Computed values

Within HSE06 hybrid DFT, ordered Ga₀.₂₅Al₀.₇₅P [P-43m] is found to have a calculated lowest direct bandgap of 2.30 eV.
Fe₂Sr₂LiN₃ [C2/c] was studied in r2SCAN meta-GGA, where its maximum local magnetic moment equals 2.44 μ_B, its magnetization equals 0.00 T and its ferromagnetic stabilization energy relative to the lowest competing magnetic order equals -423 meV per magnetic atom.
Within r2SCAN meta-GGA, a (10-12) slab of HfGdB₄ [P6/mmm] is found to have a specific surface energy of 2.37 J m-2.
V₃GaO₉ [C2/c] was studied in r2SCAN meta-GGA, where its formation energy per atom equals -2.40 eV per atom.
Within HSE06 hybrid DFT, Cd₂CaS₃ [Imm2] is found to have a calculated lowest direct bandgap of 2.95 eV.
AlHg₂CuS₄ [I-42m] was studied in r2SCAN meta-GGA, where its volume equals 21.9 Å3/atom.
ZrLiGe [P4/nmm] was studied in G₀W₀@r2SCAN, where its inelastic lifetime τ of 2 eV electrons in the G0W0 approximation equals 5.4 fs, its electron inelastic mean free path λ at 2 eV in the G0W0 approximation equals 3.1 nm, its electron inelastic mean free path λ at 5 eV in the G0W0 approximation equals 0.7 nm, its τ_h at 2 eV (G₀W₀) equals 5.0 fs and its hot-hole inelastic mean free path λ_h at 2 eV from one-shot GW equals 1.83 nm.
Within r2SCAN+rVV10, MgB₂ [I4₁/amd] is found to have a formation energy per atom of -0.04 eV per atom. Experimentally, MgB2 (P6/mmm) has a formation enthalpy of -51.5 kJ/mol, or -0.178 eV/atom (calorimetry).
Within r2SCAN meta-GGA, MnFe₂Si [Fm-3m] is found to have a crystallographic density D_x of 7.50 g/cm3, an energy relative to competing phases of 85 meV atom⁻¹, an E_coh of 4.49 eV per atom and a total DOS at the Fermi energy of 0.58 per eV per atom.
Within a learned potential, in random cells that it relaxed and DFT didn't, GaZnAgS₃ [Cm] (pair: Ag Zn) is found to have a MLIP ordering energy (MLIP-relaxed cells, no DFT relaxation) of 29 meV atom⁻¹.
SnIn₂CdP₄ [I-42m] (temperature: 300, bands: hse06, carriers: holes, doping: 19) was studied in strained cells' levels (r2SCAN, without spin-orbit coupling), where its valence-band deformation potential equals 1.6 eV.
Within r2SCAN meta-GGA, GdO₃H₃ [P6₃/m] is found to have a shear modulus μ of 31 GPa and an elastic modulus of 83 GPa.
Within r2SCAN meta-GGA, VNbB₄ [P6/mmm] is found to have a shear modulus μ of 234 GPa and an elastic modulus of 555 GPa.
Within r2SCANh, Magnéli phase V₄O₇ is found to have a calculated lowest direct bandgap of 1.07 eV, a crystallographic density D_x of 4.75 g/cm3 and an energy relative to competing phases of -2 meV atom⁻¹. As measured, it has a band gap of 0.15 eV.
Within r2SCAN meta-GGA, ZrN [P6₃/mmc] is found to have a majority-minus-minority spin polarisation of the current of 0.00 %, a lowest Drude plasma frequency in any crystal direction of 1.84 eV, a largest plasma energy ħω_p along any direction of 3.09 eV, a resistivity × mean free path (ρλ) of 49.2 10⁻¹⁶ Ω m², a ρ × λ (best axis) of 32.1 10⁻¹⁶ Ω m² and a ρλ figure of merit along the least favorable axis of 67.2 10⁻¹⁶ Ω m².
ZnCu₂GeTe₂S₂ [P1] (temperature: 300) was studied in Boltzmann equation in r2SCAN+rVV10, where its κ_l,avg (300 K, phonon BTE, r2SCAN) equals 6.75 W/m-K, its lattice thermal conductivity along the least conductive direction at 300 K (BTE, r2SCAN) equals 6.55 W/m-K, its lattice thermal conductivity anisotropy ratio κ_max/κ_min at 300 K (BTE, r2SCAN) equals 1.08, its mode-averaged phonon linewidth normalized by frequency at 300 K in r2SCAN with van der Waals corrections equals 1.8 % and its Wigner coherence term as a fraction of the total lattice thermal conductivity at 300 K (r2SCAN, Boltzmann transport) equals 1.11 %.
Ba₃Ti₃O₁₂B₂ [P-62m] was studied in G₀W₀@r2SCAN, where its N_v*K* (electrons, G_0W_0) equals 1.5, its G₀W₀ conduction-band effective mass in the light-mass direction equals 0.71 m_e, its assured electron complexity factor (G0W0) equals 1.5 and its assured electron density-of-states effective mass (G0W0) equals 2.16 m_e.
Within harmonic phonons (r2SCAN+U, with PBEsol+U's Born charges), Li2CaUF8 [I-4] is found to have an average vibrational frequency from r2SCAN with a Hubbard U correction of 275 cm⁻¹, an E_ZPE (r²SCAN+U) of 51.1 meV atom⁻¹, a maximum phonon frequency (r2SCAN+U) of 576 cm⁻¹, a mean force constant of the fluorine sublattice at the r²SCAN+U level of 95 N/m and a normalized first moment of the F-projected phonon density of states (r2SCAN+U) of 268.9 cm⁻¹.
GeSe₂ [P-3m1] was studied in HSE06+D3, where its calculated lowest direct bandgap equals 1.17 eV, its crystallographic density D_x equals 5.93 g/cm3 and its energy relative to competing phases equals 106 meV atom⁻¹. In experiments on GeSe2 (P21/c), the band gap is 2.5 eV (crystalline). In experiments on GeSe2 (amorphous), the density is 4.22 g/cm³.
GaZnAgSe₃ [C222₁] (temperature: 900, bands: hse06, carriers: electrons, doping: 19) was studied in AMSET without the carriers' screening of phonons (r2SCAN's bands fitted to HSE06's, with spin-orbit coupling), where its POP share of the total electron scattering rate at 900 K (pure crystal) equals 94 %, its intrinsic electron–polar-phonon scattering rate at 900 K equals 91.7 per ps and its n-type Seebeck coefficient S (10¹⁹ cm⁻³, 900 K, AMSET) equals -191 uV/K.
Within AMSET without the carriers' screening of phonons (r2SCAN's bands fitted to HSE06's, with spin-orbit coupling), SnCaBa [Pnma] (temperature: 300, bands: hse06, carriers: electrons, doping: 19) is found to have an electron mobility at 300 K (AMSET) of 105 cm² V⁻¹ s⁻¹, an electron mobility μ_e at 300 K along the second-highest-mobility axis (AMSET) of 58 cm² V⁻¹ s⁻¹, a POP share of the total electron scattering rate at 300 K (pure crystal) of 97 %, an intrinsic electron–polar-phonon scattering rate at 300 K of 52.9 per ps, an electron drift mobility μ computed using AMSET at a carrier density of 10¹⁹ cm⁻³ and 300 K of 90 cm² V⁻¹ s⁻¹ and an electron conductivity σ_n at 300 K (10¹⁹ electrons/cm³, AMSET) of 144 S/cm.
Within phonons at Γ and the response to a field (r2SCAN), chalcopyrite CuGaTe2 [I-42d] is found to have a total (electronic + ionic) dielectric constant passed to AMSET of 13.5 and an effective polar-optical-phonon (POP) energy of 25 meV.
A (120) slab of Sn₄AuRb₃ [Pmmn] was studied in r2SCAN+rVV10, where its specific surface energy equals 0.33 J m-2.
Within Meep, on r2SCAN, Fe9ZnGe2 [I4/mmm] is found to have a wire-grid extinction ratio (ER) at λ = 365 nm of 26.6 dB and a transmittance of the wire-grid polariser at a wavelength of 365 nm of 67 %.
Within r2SCAN+rVV10, ordered Mg₀.₅Cd₀.₅Te₀.₅S₀.₅ [R3m] is found to have a lattice thermal conductivity along the a axis at 300 K from the Boltzmann transport equation with r2SCAN of 7.83 W/m-K, a lattice thermal conductivity along the b axis at 300 K (BTE, r2SCAN) of 7.83 W/m-K, a lattice thermal conductivity along the c axis at 300 K (BTE, r2SCAN) of 5.06 W/m-K, a r2SCAN BTE mean free path Λ_50 at 50% thermal conductivity accumulation at 300 K of 24.8 nm, a lattice contribution to the thermal conductivity at 300 K (directional average, single isotope per element, r2SCAN + BTE) of 7.10 W/m-K and a τ_4ph⁻¹/τ_tot⁻¹ for heat-carrying modes (r2SCAN-BTE, T = 300 K) of 24.2 %.
SnNaP [P6₃mc] (temperature: 300, grain: 20, mass of: Na, mass: 2.0) was studied in Boltzmann equation in r2SCAN+rVV10, with Na's mass set to 2, where its orientationally averaged lattice thermal conductivity κ_lat with boundary scattering in 20 nm grains and the mass of one element changed (r²SCAN-BTE, T = 300 K) equals 2.24 W/m-K.
Within r2SCANh, VO [Pmmn] is found to have a calculated electronic band gap of 2.89 eV.
AlBa₃O₅ [Pnma] was studied in r2SCAN meta-GGA, where its incompressibility equals 77 GPa.
Within r2SCAN+rVV10, Bi3SbTe2 [C2/c] is found to have a volume of 32.6 Å3/atom.
PtSbTe [P3m1] was studied in rev-vdW-DF2, where its crystallographic density D_x equals 9.96 g/cm3, its energy relative to competing phases equals 52 meV atom⁻¹ and its total DOS at the Fermi energy equals 0.48 per eV per atom.
PtSeS [P3m1] was studied in r2SCAN meta-GGA, where its volume equals 21.6 Å3/atom.
Within HSEsol, of the electrons alone, at long wavelengths, ordered Mg₀.₂₅Cd₀.₂₅Zn₀.₅Te [I-42m] is found to have a refractive index anisotropy (Δn) of 0.002 and a refractive index n of 2.588.